Simulation summary

We ran revPBE on ordered Ga0.5Al0.5P (P-4m2) (-1% biaxial strain parallel to (001)) and found that its cell volume per atom is 21 Å³ per atom. When TaBiBa2O6 (Pmm2) (+1.5% biaxial strain parallel to (100)) is calculated with PBE, the cell volume per atom is 19 Å³ per atom. We ran SCAN on B2 RuTa and found that its cell volume per atom is 15 Å³ per atom. When RuTa (Pm-3m) is measured, the volume is 16.19 Å³/atom (diffraction). When Sn3Ag (Pm-3m) is calculated with PBE+D3, the cell volume per atom is 25 Å³ per atom. We ran LDA on SnPbSSe (P3m1) and found that its cell volume per atom is 32 Å³ per atom. We ran SevenNet-0+D3(BJ) (machine-learned potential) on Sr2HfZrO6 (Fm-3m) and found that its cell volume per atom is 14 Å³ per atom. We ran GFN1-xTB (tight binding) on MoSSe (P-6m2) (-1.5% biaxial strain parallel to (0001)) (remark: doubtful: it relaxed to a cell whose proportions differ from the given one's by over 8%) and found that its cell volume per atom is 18 Å³ per atom. When AlInNSb (Cm) is calculated with PBEsol, the cell volume per atom is 20 Å³ per atom. When Zn3CdS3Se (Pm) (+0.5% biaxial strain parallel to (001)) is calculated with PBEsol, the cell volume per atom is 21 Å³ per atom. When AlCuAgPt (Pmmm) (at 6 GPa) is calculated with PBEsol, the cell volume per atom is 14 Å³ per atom. When Ta2V3Si (P63/mmc) is calculated with PBE, the cell volume per atom is 15 Å³ per atom. We ran MACE-MPA-0 (machine-learned potential) on Ni2Si (Pnma) and found that its cell volume per atom is 11 Å³ per atom. Measurements on it find a volume of 10.92 Å³/atom (diffraction).